Simulation summary

At the DFT-LDA level, Cd<sub>5</sub>Zn [P-6m2, hexagonal] shows a mean density of states in a window of roughly ±0.2 eV centred on E<sub>F</sub> of 0.212 states/eV per atom.

At the mBEEF level, Zn3Al [R-3m] (remark: doubtful) shows a mean density of states in a window of roughly ±0.2 eV centred on E<sub>F</sub> of 0.263 states/eV per atom and a mean carrier speed at the Fermi energy of 11.81 10⁵ m/s.

According to HSEsol+SOC, NbSn<sub>2</sub> [I4/mcm, tetragonal] has a mean density of states in a window of roughly ±0.2 eV centred on E<sub>F</sub> of 0.494 states/eV per atom.

At the DFT-LDA level, YPtNi [Imma, orthorhombic] (remark: doubtful: the average over energy may be far from the value at the Fermi level itself, and can even change the other way) shows a mean density of states in a window of roughly ±0.2 eV centred on E<sub>F</sub> of 0.553 states/eV per atom.

According to PBEsol+SOC, ZnPd<sub>5</sub>As [P4/mmm, tetragonal] has a mean density of states in a window of roughly ±0.2 eV centred on E<sub>F</sub> of 0.442 states/eV per atom.

At the r2SCAN+rVV10 level, ordered La<sub>2</sub>Sc<sub>2</sub>Se<sub>0.5</sub>S<sub>0.5</sub> [C2/m, monoclinic] (lattice fixed to that of La<sub>4</sub>Al<sub>4</sub>SeS) shows a mean density of states in a window of roughly ±0.2 eV centred on E<sub>F</sub> of 1.192 states/eV per atom.

At the SCAN level, L12 Au<sub>3</sub>Cu (remark: doubtful) shows a mean density of states in a window of roughly ±0.2 eV centred on E<sub>F</sub> of 0.311 states/eV per atom.

According to DFT-LDA, YRuPO [P4/nmm, tetragonal] has a mean density of states in a window of roughly ±0.2 eV centred on E<sub>F</sub> of 0.325 states/eV per atom.

According to HSE, TaRh<sub>2</sub>Ru [P4/mmm, tetragonal] has a mean density of states in a window of roughly ±0.2 eV centred on E<sub>F</sub> of 0.478 states/eV per atom and a mean carrier speed at the Fermi energy of 6.459 10⁵ m/s.

At the WC level, Ta<sub>2</sub>WTiC<sub>4</sub> [Cmmm, orthorhombic] shows a mean density of states in a window of roughly ±0.2 eV centred on E<sub>F</sub> of 0.319 states/eV per atom.

At the HSE level, WRh [Pmma, orthorhombic] (biaxial ε<sub>∥</sub> = +1.2%, (010) plane) shows a mean density of states in a window of roughly ±0.2 eV centred on E<sub>F</sub> of 0.598 states/eV per atom, a mean carrier speed at the Fermi energy of 5.989 10⁵ m/s, a strain energy of 9.093 meV/atom and a ⟨σ<sub>∥</sub>⟩ (tension positive) of 7.818 GPa.

According to GGA-PBEsol, TaNb<sub>3</sub>CN<sub>3</sub> [P3m1, trigonal] has a mean density of states in a window of roughly ±0.2 eV centred on E<sub>F</sub> of 0.349 states/eV per atom, a G<sub>H</sub> of 55.54 GPa, an E<sub>Hill</sub> of 154.6 GPa, a C<sub>11</sub> of 292.5 GPa, a C<sub>12</sub> of 172.4 GPa and a C<sub>13</sub> of 197.7 GPa.

At the HSE level, BaPtZnGe2 [I-4m2] shows a mean density of states in a window of roughly ±0.2 eV centred on E<sub>F</sub> of 0.328 states/eV per atom.

When unstrained Ni0.5Pt0.5 (alloy, Fm-3m) is measured, the ordered moment is 0.28 μB (for Ni, magnetic diffuse neutron scattering). According to DFT-LDA, NiPt [Pm-3m, cubic] (lattice fixed to that of NiAl) has a mean density of states in a window of roughly ±0.2 eV centred on E<sub>F</sub> of 1.481 states/eV per atom, a mean carrier speed at the Fermi energy of 3.217 10⁵ m/s and a largest on-site spin moment of 0.000 Bohr magnetons.

According to HSE, TaCoCu4 [F-43m] (on the lattice of TaIrCu4) (remark: doubtful: the cells may be in different spin or electronic states, so their differences needn't come from the stated change) has a mean density of states in a window of roughly ±0.2 eV centred on E<sub>F</sub> of 0.338 states/eV per atom.

At the OFR2 level, Sc<sub>2</sub>LaSi<sub>6</sub> [P6/mmm, hexagonal] (remark: doubtful) shows a mean density of states in a window of roughly ±0.2 eV centred on E<sub>F</sub> of 0.480 states/eV per atom.

According to LDA (VWN), MnIn [P6/mmm, hexagonal] has a mean density of states in a window of roughly ±0.2 eV centred on E<sub>F</sub> of 1.230 states/eV per atom, a spin polarization P close to the Fermi level of -60.11 % and a largest on-site spin moment of 3.065 Bohr magnetons.

According to PBEsol+SOC, TaV2MoSe6 [R3] (at 5 GPa) (remark: doubtful) has a mean density of states in a window of roughly ±0.2 eV centred on E<sub>F</sub> of 0.580 states/eV per atom, a largest on-site spin moment of 1.704 Bohr magnetons and a largest single-atom μ<sub>orb</sub> (magnitude) of 0.017 Bohr magnetons.

According to DFT-LDA, In<sub>2</sub>Al<sub>2</sub>N<sub>3</sub>P [P3m1, trigonal] has a mean density of states in a window of roughly ±0.2 eV centred on E<sub>F</sub> of 0.222 states/eV per atom.

At the MS2 level, RuIrNi<sub>2</sub>Al<sub>4</sub> [Pmm2, orthorhombic] shows a mean density of states in a window of roughly ±0.2 eV centred on E<sub>F</sub> of 0.419 states/eV per atom.

According to WC, CoPt<sub>2</sub>Ni [P2/m, monoclinic] (biaxial ε<sub>∥</sub> = +1.2%, (001) plane) has a mean density of states in a window of roughly ±0.2 eV centred on E<sub>F</sub> of 1.313 states/eV per atom, a mean carrier speed at the Fermi energy of 2.853 10⁵ m/s, a spin polarization P close to the Fermi level of -70.06 % and a largest on-site spin moment of 1.963 Bohr magnetons.

At the HSE level, Mn<sub>2</sub>CoGe [F-43m, cubic] (biaxial ε<sub>∥</sub> = -1%, (001) plane) (remark: doubtful: the run may have ended in a false, metastable or unconverged electronic or spin state) shows a mean density of states in a window of roughly ±0.2 eV centred on E<sub>F</sub> of 0.160 states/eV per atom, a spin polarization P close to the Fermi level of 69.42 %, a largest on-site spin moment of 3.981 Bohr magnetons, a strain energy of 0.719 meV/atom and a ⟨σ<sub>∥</sub>⟩ (tension positive) of -0.734 GPa.

At the optB86b-vdW level, VWCu2 [Cmmm] shows a mean density of states in a window of roughly ±0.2 eV centred on E<sub>F</sub> of 1.050 states/eV per atom and a mean carrier speed at the Fermi energy of 3.579 10⁵ m/s.

According to HSE, RhAg2Ga [P4/mmm] has a mean density of states in a window of roughly ±0.2 eV centred on E<sub>F</sub> of 0.176 states/eV per atom and a mean carrier speed at the Fermi energy of 8.008 10⁵ m/s.